With PET-OMat-S+D3(BJ) (machine-learned potential), we obtain for K2TlVSe4 (I-42m) (+2% uniaxial strain along [001]) a volume of 29.7 Å³/atom.

Calculations on TiPtCu (P6̄m2, hexagonal) with PET-OMAD-S (machine-learned potential) (remark: without LO-TO splitting) yield a highest zone-center phonon frequency of 248 cm-1.

With DFT-LDA, we obtain for La2InGa3Al4 (Amm2) a theoretical band gap of 0.00 eV.

With DFT (PBEsol), we obtain for MgCdZnS₃ (Cm, monoclinic) a bulk modulus of 65 GPa.

Calculations on silver antimony sulfide (Pnma, orthorhombic) with rVV10 yield a volume of 24.7 Å³/atom. Experimentally, AgSbS2 (C2/c) has a volume of 23.17 Å³/atom (diffraction).

Calculations on epsilon-Ag₃Sn (under biaxial strain of +2% in the (001) plane, other dimensions fixed) with r2SCAN meta-GGA yield a theoretical band gap of 0.00 eV. Experimentally, unstrained Ag3Sn (Pmmn) has a band gap of 0 eV (a metal, no gap).

Calculations on NbCo₅ (Cmmm, orthorhombic) with DFT-LDA yield a theoretical band gap of 0.00 eV.

With rSCAN, we obtain for MnAl₂ (P4/mmm, tetragonal) a net magnetic moment of 0.61 μB/atom.

Calculations on C54 titanium disilicide (Fddd, orthorhombic) (-1.6% (100) biaxial strain) with r2SCAN+rVV10 yield a theoretical band gap of 0.00 eV. Experimentally, unstrained TiSi2 (face-centred orthorhombic, Fddd) has a band gap of 0 eV (a metal, no gap).

With DFT-LDA, we obtain for o-hafnium oxide (Pca2₁, orthorhombic) (ε = -4.5% along [001], all other strain components zero) a theoretical smallest direct gap of 4.329 eV. As measured, unstrained HfO2 (monoclinic, P21/c) has a smallest direct gap of 5.61 eV (powder, 300 K, diffuse reflectance).

Calculations on NaTe (P-1) with r2SCAN meta-GGA yield a lowest optical phonon at the zone centre (negative if imaginary) of 64.58 cm⁻¹.

With v2-sregTM, we obtain for MnSnAl (P4₂/mmc, tetragonal) a theoretical band gap of 0.00 eV.